Within PET-MAD-S 1.6 (machine-learned potential), Ba1 P1 Ru1 (No. 129) is found to have a GH of 19.41 GPa, a VRH Young's modulus of 49.45 GPa, an elastic stiffness coefficient c11 of 126.8 GPa, an elastic stiffness coefficient c12 of 37.05 GPa, an elastic stiffness coefficient c13 of 10.26 GPa and an elastic stiffness coefficient c33 of 34.14 GPa.

a (100)-oriented Co3 Pt1 surface (No. 139) (film thickness 9.0 Å) was studied in r2SCAN meta-GGA, where its density of states within about 0.2 eV of the Fermi energy equals 0.811 states/eV per atom, its degree of spin polarisation around EF equals -62.34 % and its maximum local spin moment equals 2.132 Bohr magnetons.

a (010)-oriented Ga2 Mg1 Zn6 surface (No. 71) (film thickness 7.4 Å) was studied in r2SCAN meta-GGA, where its work function Φ equals 4.3 eV.

S-site I (site 2 of 3) in ordered PbS0.875Se0.125 (No. 65) (1/14 substitution) was studied in LAK (remark: doubtful: it includes the strain energy of another functional's geometry), where its substitutional energy equals 1.1 eV.

Within optB88-vdW, Ca-site Ba (site 2 of 3) in Ca3 Hf4 O12 Sr1 (No. 6) (1/6 substitution) (remark: doubtful: it includes the strain energy of another functional's geometry) is found to have a substitutional energy of 0.6 eV.

Within r2SCAN+rVV10, a neutral Co vacancy in Hf3Co (Cmcm) (24-atom cell) is found to have a density of states within about 0.4 eV of the Fermi energy of 1.129 states/eV per atom.

The neutral Ta vacancy (site 2 of 5) in C1 N5 Ta5 V1 (No. 156) (supercell of 48 atoms) was studied in HSE06 hybrid DFT, where its density of states within about 0.4 eV of the Fermi energy equals 0.197 states/eV per atom.

Within HSE06 hybrid DFT, Te-site Na (4-fold site) in digallium pentatelluride (No. 87) (1/20 substitution) is found to have a computed widest gap in the density of states around EF of 1.581 eV and a computed E_gap (HOMO-LUMO) of 0.000 eV. When Ga2Te5 (I4/m) is measured, the smallest direct gap is 1.36 eV (film, optical absorption corrected for scattering).

The neutral Hf vacancy (next to 4 Cu and 9 Hf) in Cu1 Hf4 Rh1 (No. 123) (supercell size: 24 atoms, reference: pure elements) was studied in GGA-PBEsol, where its E_form equals 3.3 eV.

a (010)-oriented β-UCdO4 surface (film thickness 14.1 Å) was studied in SOGGA, where its CBM depth below vacuum equals 4.6 eV.

Within r2SCAN-L, the (110) surface of BeCdSe2 (Pmc21) (13.5 Å film) is found to have a CBM depth below vacuum of 3.6 eV.

A neutral Cu antisite on the Zr site (16-fold site) in Cu3 Zr1 (No. 12) (supercell of 36 atoms) was studied in GGA-PBEsol, where its density of states within about 0.4 eV of the Fermi energy equals 0.788 states/eV per atom.